Calculated properties

1. GaInO₃ in R3c, rhombohedral, Al at the Ga position (Al_Ga), 1 in 8: GGA-PBE calculated largest spacing between adjacent energy levels near the Fermi level 1.817 eV, calculated HOMO-LUMO gap 1.817 eV [expt.: undoped GaInO3 (β-Ga2O3 type, C2/m): band gap = 3.3 eV (approximate)]
2. CdZn5Te6 in P1, neutral Te vacancy (site 3 of 6), 24-atom cell: GGA-PBEsol calculated largest spacing between adjacent energy levels near the Fermi level 1.106 eV, calculated HOMO-LUMO gap 1.106 eV
3. Ge3Si3N8 in Imm2: r²SCAN calculated largest spacing between adjacent energy levels near the Fermi level 2.694 eV, calculated HOMO-LUMO gap 2.694 eV
4. YBi2O4Cl in P4/mmm: GGA-PBEsol calculated largest spacing between adjacent energy levels near the Fermi level 1.290 eV, calculated HOMO-LUMO gap 1.290 eV [expt.: band gap = 2.5 eV (powder, diffuse reflectance)]
5. In2SbAs in P-4m2: PBE0 calculated largest spacing between adjacent energy levels near the Fermi level 0.957 eV, calculated HOMO-LUMO gap 0.957 eV [expt.: InAs0.50Sb0.50 (alloy, zinc blende, F-43m): band gap = 0.11 eV (film, 5 K, magneto-infrared transmission)]
6. RuSeTe in Pmn2₁, orthorhombic: HSE06@PBE calculated largest spacing between adjacent energy levels near the Fermi level 1.247 eV, calculated HOMO-LUMO gap 1.247 eV
7. HfSSe in P3m1: HSE06@PBE calculated largest spacing between adjacent energy levels near the Fermi level 1.338 eV, calculated HOMO-LUMO gap 1.338 eV
8. MoTe₂, Re at the Mo position (Re_Mo) in a sheet, 25% Re: GGA-PBE calculated largest spacing between adjacent energy levels near the Fermi level 0.658 eV, calculated HOMO-LUMO gap 0.000 eV
9. Mo₂SSe₂Te₅W₂ in Cm, monoclinic, Sb at the Te position (Sb_Te) (site 4 of 5), 1 in 10: GGA-PBE calculated largest spacing between adjacent energy levels near the Fermi level 0.617 eV, calculated HOMO-LUMO gap 0.000 eV
10. TeZn in P6₄22, hexagonal: SCAN calculated largest spacing between adjacent energy levels near the Fermi level 0.711 eV, calculated HOMO-LUMO gap 0.711 eV [expt.: TeZn (phase not stated): band gap = 2.26 eV (300 K, direct; zincblende and wurtzite not distinguished)]
11. C₇Si in P4̄3m, cubic: HSE calculated largest spacing between adjacent energy levels near the Fermi level 3.758 eV, calculated HOMO-LUMO gap 3.758 eV
12. Mg₂SSe₃Zn₂ in P3m1, trigonal: HSE calculated largest spacing between adjacent energy levels near the Fermi level 2.962 eV, calculated HOMO-LUMO gap 2.962 eV
13. GeMg₄N₈Si₂Sn in P1, triclinic: PBE0@PBE calculated largest spacing between adjacent energy levels near the Fermi level 4.840 eV, calculated HOMO-LUMO gap 4.840 eV
14. O₅Ta₂ in Pbam, orthorhombic, neutral vacant O site (Va_O) (site 2 of 3), 28-atom cell: B3LYP calculated largest spacing between adjacent energy levels near the Fermi level 2.701 eV, calculated HOMO-LUMO gap 2.179 eV [expt.: O5Ta2 (phase not stated): band gap = 4.0 eV (n-type)]
15. LaYAl2O6 in R32, neutral Y-on-La antisite, 40-atom cell: HSE06@PBE calculated largest spacing between adjacent energy levels near the Fermi level 6.830 eV, calculated HOMO-LUMO gap 6.830 eV
16. minium (O₄Pb₃): GGA-PBEsol calculated largest spacing between adjacent energy levels near the Fermi level 1.150 eV, calculated HOMO-LUMO gap 1.150 eV [expt.: band gap = 2.14 eV (red lead)]